Calculations on Ca2Li8As3P [Pm] with CAM-B3LYP yield a calculated electronic band gap of 4.28 eV.
With r2SCAN+D3(BJ), we obtain for an I_i^0 center in HfI3 [P-31m] (24-atom cell) a largest displacement of a host atom of 1.070 angstrom.
Calculations on a Cl_O center in SnLa3O [R-3m] (1 in 7) with MACE-MPA-0 (machine-learned potential) yield a substitution energy of 4.03 eV.
With DFT-PBEsol, we obtain for a V_Ga^0 center (10-fold site) in Ga9Ag3Sr [P-1] (26-atom cell) a mean radial shift ⟨Δr⟩ of the defect's first neighbours (negative if inward) of -0.164 angstrom and a largest displacement of a host atom of 0.244 angstrom.
Experimentally, Mg0.25Zn0.75O (alloy, wurtzite, P63mc) has a band gap of 3.8 eV (film, 300 K, optical absorption). Calculations on F substituting for O (next to 3 Mg and 3 Zn) in MgZn3O4 [P21/m] (1 in 16) with DFT-r2SCAN yield a calculated widest DOS gap near the Fermi level EF of 1.915 eV and a calculated energy separation between the highest filled and lowest empty states of 0.000 eV.
With DFT-PBEsol, we obtain for the (100) surface of Pt2Cu5Ge [Pbam] (7.9 Å film) a calculated electronic band gap of 0.00 eV.
Calculations on the (10-10) surface of Cd3SSeTe [P63mc] (11.3 Å film) with DFT-r2SCAN yield an ionization energy of 5.47 eV.
Calculations on L21 SnCuRh2 with r2SCAN+SOC (remark: doubtful: it includes the strain energy of another functional's geometry) yield an enthalpy of formation of -0.36 eV per atom.
Calculations on InZn3 [Cmcm] with PET-OMat-S (machine-learned potential) yield an enthalpy of formation of 0.06 eV per atom.
Calculations on InGaSe2 [C2/m] with r2SCAN+D4 yield a hole conductivity effective mass (directional harmonic mean) of 0.316 m_e.
Calculations on the (10-10) facet of Al2Ga3Y [P-3m1] (11.7 Å film) with DFT-PBEsol yield a workfunction of 4.25 eV.
With DFT-HSE06, we obtain for the (11-20) facet of Cd5S3Te2 [R3m] (8.6 Å film) a calculated Eg (direct) of 2.188 eV.
With EV93, we obtain for Ga3K [F222] a calculated widest DOS gap near the Fermi level EF of 0.388 eV and a calculated energy separation between the highest filled and lowest empty states of 0.388 eV.
With PET-OMat-S (machine-learned potential), we obtain for the (010) facet of Ru3TaTi2 [Cmmm] (6.5 Å film) a surface energy γ of 2.32 J m-2.
With DFT-HSE06, we obtain for a Na_Mg center (site 1 of 2) in In2Mg3Ge3N8 [P-4] (1 in 6) a calculated widest DOS gap near the Fermi level EF of 1.757 eV, a calculated energy separation between the highest filled and lowest empty states of 1.757 eV, a net spin magnetic moment per cell of 1 μB and a maximum spin magnetic moment on a single atom of 0.403 μB.
Calculations on a Ge_P center in NiAs-type AlP (1 in 24) with DFT-PBEsol yield a substitution energy of 1.62 eV.